Simulation summary

Rh1 Sb1 Se1 [Pmn21]
functional: HSE06
computed least direct gap: 1.26 eV

Ba1 Be1 O4 Si1 [F-43m]
functional: HSE06
computed least direct gap: 5.64 eV

LiAl(CN2)2 [Pnnm]
functional: HSE06
computed least direct gap: 4.85 eV

RuOsAs4 [P2/m]
functional: HSE06
computed least direct gap: 1.59 eV

cubic BaZrO3 [Pm-3m]
functional: HSE06
computed least direct gap: 4.98 eV
experimental value: smallest direct gap = 5.3 eV (cubic perovskite, Γ-Γ)

Ca3LaSbTe3 [Pmma]
functional: HSE06
computed least direct gap: 0.76 eV

Cl2 Nb1 O1 [C2]
functional: HSE06
computed least direct gap: 1.99 eV

K2 Pt1 [Fm-3m]
functional: HSE06
computed least direct gap: 2.31 eV

half-Heusler ScPdSb [F-43m]
functional: HSE06
computed least direct gap: 1.44 eV

BaF2 [P-62m]
functional: HSE06
computed least direct gap: 8.40 eV
density: 5.42 g/cm³
energy above competing phases: 47 meV/atom
experimental value: BaF2 (Fm-3m): smallest direct gap = 11.0 eV (far-UV reflectance); BaF2 (phase not stated): density = 4886 kg/m³ (single crystal, cubic m3m)

Ca1 Na1 P1 [F-43m]
functional: r2SCANh
computed least direct gap: 2.85 eV
density: 2.02 g/cm³
energy above competing phases: -47 meV/atom

Br1 Cl3 Cs1 Zn1 [P1]
functional: HSE06
computed least direct gap: 3.48 eV

Ba1 Na1 P1 [P-62m]
functional: r²SCAN
computed least direct gap: 1.25 eV

As1 Ba1 H1 Mg1 [P4/nmm]
functional: HSE06
computed least direct gap: 2.10 eV

Ba4 F5 N1 [P2/m]
functional: HSE06
computed least direct gap: 2.88 eV
density: 5.13 g/cm³

Ag1 Bi1 I4 [Imma]
functional: HSE06
computed least direct gap: 2.14 eV
experimental value: Ag1 Bi1 I4 (alloy, Fd-3m): smallest direct gap = 1.8 eV (film, UV-vis absorption)

calcite-type CrBO3
functional: HSE06
computed least direct gap: 4.64 eV

Ca1 Cl5 Cs1 Mg1 [C2/c]
functional: HSE06
computed least direct gap: 6.69 eV

O2 Pb1 Sn1 [P4mm]
functional: r2SCAN+rVV10
computed least direct gap: 2.09 eV

KCoFeS2 [C222]
functional: r²SCAN
computed least direct gap: 0.41 eV

Cs1 Gd1 O2 [R-3m]
functional: r²SCAN
computed least direct gap: 3.02 eV

Bi1 F6 Rb3 [R-3]
functional: HSE06
computed least direct gap: 6.24 eV

Pb3 Se4 Tl2 [P-3m1]
functional: r²SCAN
computed least direct gap: 0.54 eV
computed band gap with spin-orbit coupling: 0.07 eV

Ba1 La2 O4 [Fd-3m]
functional: HSE06
computed least direct gap: 4.86 eV
density: 5.55 g/cm³
energy above competing phases: -2 meV/atom